DFT results

[WC] hcp elemental gadolinium [No. 194]: mean Fermi velocity = 1.740 10⁵ m/s, largest spin moment on one atom = 7.219 μB; vs measured: ordered moment = 6.44 μB (single crystal, for Gd, local 4f moment by spin density integration, below saturation at unstated measurement temperature, excludes conduction electron polarization, polarized neutron diffraction)
[HSE06@PBE] GaP (gallium monophosphide), (110) facet, 9.6 Å film: calculated band gap = 1.65 eV; vs measured: bulk GaP (sphalerite, F-43m): band gap = 2.35 eV (298 K)
[PBEsol] CoPt2Si6 [Immm]: formation energy = -0.55 eV/atom
[PBE+D3] (110) CuLiO surface [No. 139], 12.0 Å film: ionization energy = 3.93 eV
[PBE] N2TiW [No. 164]: density of states within about 0.4 eV of the Fermi level = 0.282 states/eV per atom
[HSE03] ordered Sn0.75Ge0.25Se2 [No. 164], two-dimensional crystal, 2 layers: calculated smallest direct gap = 0.861 eV
[RPBE] (001) Al9Ir2 surface [No. 14], 8.7 Å film: density of states within about 0.2 eV of the Fermi level = 0.325 states/eV per atom
[PBEsol] (100) AsGaNi2 surface [No. 31], 6.9 Å film: density of states within about 0.2 eV of the Fermi level = 0.541 states/eV per atom
[PBE] ordered W0.25Mo0.75Se2 [No. 187], neutral Se on the Mo site (Se_Mo) (site 2 of 2), 36-atom cell: calculated gap between filled and empty levels = 0.000 eV
[PBEsol] TiNbO4 [I-4m2]: volume = 12.1 Å³/atom
[PBE] V2H (divanadium hydride) [No. 12], Bi substituting for vanadium (Bi_V), 1 in 24: density of states within about 0.4 eV of the Fermi level = 0.641 states/eV per atom
[LDA] (11-20) AlCu surface [No. 187], 6.9 Å film: work function = 4.36 eV
[PBE+D3(BJ)] ordered TaSe0.5S1.5 [No. 156] (remark: doubtful: the cell and its end members may not have kept one structure): energy of mixing from TaSe2 and TaS2 in the P-3m1 structure = 3.957 meV/atom
[MACE-MPA-0+D3(BJ) (machine-learned potential)] (110) zincblende aluminium nitride surface, 4.6 Å film: surface energy = 2.72 J/m2
[PBE] (100) Al3Ga2InSb6 surface [No. 5], 6.7 Å film: ionization energy = 4.92 eV
[r²SCAN] (110) MoW6 surface [No. 12], 8.6 Å film (remark: doubtful: it includes the strain energy of another functional's geometry): surface energy = 3.75 J/m2
[PBEsol] ZnGeN2 [P3m1], neutral H interstitial, 36-atom cell, from the pure elements: formation energy = 0.51 eV
[PBEsol] TlBiTe2 [R-3m], (11-20) surface, 11.2 Å film (remark: doubtful): work function = 4.30 eV
[PBE0@PBE] (010) AlGaIn4N6 surface [No. 8], 15.3 Å film: calculated smallest direct gap = 2.290 eV
[r²SCAN+D3(BJ)] WMoS2Te2 [Cm]: volume = 22.2 Å³/atom
[LDA] O6Si2Ti [No. 21], neutral O monovacancy (V_O) (next to 2 Si), 36-atom cell, from the pure elements: formation energy = 5.65 eV
[PW91] Y2O3 (yttrium sesquioxide) [No. 167]: calculated band gap = 4.54 eV; vs measured: Y2O3 (bixbyite, Ia-3): band gap = 5.5 eV
[PET-OMat-S (machine-learned potential)] Mo2S2Se4W, neutral Mo monovacancy (V_Mo) (next to 6 Se) in a sheet, 27-atom cell, from the pure elements: formation energy = 4.81 eV
[LAK] ordered InSb0.25As0.5P0.25 [No. 111] (remark: doubtful: the gap is so narrow that the bands may be crossed or inverted): calculated band gap = 0.14 eV
[PBEsol+D3(BJ)] CdTe (cadmium(II) telluride) [No. 44], Sb substituting for Te (Sb_Te), under +1% of biaxial strain in the (110) plane, 1 in 16 (remark: doubtful: it includes the strain energy of another functional's geometry): substitution energy = 1.46 eV
[CHGNet 0.3.0+D3(BJ) (machine-learned potential)] trigonal Te [P3121]: volume = 33.6 Å³/atom; vs measured: volume = 34.00 Å³/atom (diffraction)
[HSE06@PBE] (010) MgO2Sn surface [No. 11], 3.5 Å film: electron affinity = 2.68 eV
[PET-MAD-S 1.6 (machine-learned potential)] (010) CGeSi4 surface [No. 8], 3.6 Å film: surface energy = 1.08 J/m2
[LDA] Nb2GaC (niobium gallium carbide) [No. 194], (10-10) facet, 8.0 Å film: work function = 4.43 eV
[r²SCAN+rVV10] (001) GaInS3 surface [No. 12], 14.0 Å film (remark: doubtful: the gap is so narrow that the bands may be crossed or inverted): calculated band gap = 0.13 eV; vs measured: bulk GaInS3 (P61): band gap = 2.73 eV (imaging spectroscopic ellipsometry)
[PBE] ordered InAs0.75P0.25 [No. 8]: energy of mixing from InP and InAs in the P63mc structure = 5.106 meV/atom
[PBEsol] (100) ordered AlP0.6As0.4 surface [No. 44], 7.9 Å film: mean distance to the nearest neighbour = 2.357 Å, distance between the film's outermost nuclei = 6.519 Å, shortest distance between two atoms = 2.326 Å